The point defect Ta_{V} (site 2 of 2) in B6NbV4 (space group Cmmm) (substitution level 1/16) was studied in DFT-HSE06, where its electronic DOS in a window of about ±0.4 eV centered on the Fermi energy equals 0.267 states/eV per atom.
Bi2S3Sb2Te3 (space group P2/m) was studied in r²SCAN+D3(BJ) (remark: doubtful: the gap is so narrow that the bands may be inverted), where its hole conductivity effective mass (directional harmonic mean) equals 0.175 m_0.
The neutral point defect Pt_{Au} in Au2Pt7Sr3 (space group C2/m) (36-atom cell, chemical potentials of the pure elements) was studied in r²SCAN+SOC (remark: doubtful: it includes the strain energy of another functional's geometry), where its defect formation enthalpy ΔHf equals 0.0 eV.
The point defect Sn_{In} in GaInS3 (space group P61) (substitution level 1/6) was studied in r²SCAN+rVV10, where its computed largest energy gap near the Fermi level equals 1.341 eV and its computed occupied-unoccupied gap equals 0.201 eV. Measurements on undoped GaInS3 (P61) find a band gap of 2.73 eV (imaging spectroscopic ellipsometry).
Within HISS, a (001)-oriented CoGeHf surface (space group Pnma) (7.1 Å thick layer) is found to have a computed electronic band gap of 0.0 eV.
Br2NbO (space group C2) was studied in r²SCAN+D3(BJ), where its computed minimum vertical band gap equals 1.261 eV.
The (110) surface of HfAuIn (space group I4/mmm) (9.5 Å film) was studied in DFT-PBEsol, where its electronic DOS in a window of about ±0.2 eV centered on the Fermi energy equals 0.553 states/eV per atom.
A sheet of BiSeBr (space group P63mc) (4 layers) was studied in HSE06+D3, where its mean distance to the closest neighbouring atom equals 2.905 Å, its thickness between the outermost atoms equals 23.22 Å and its average interlayer spacing equals 6.598 Å.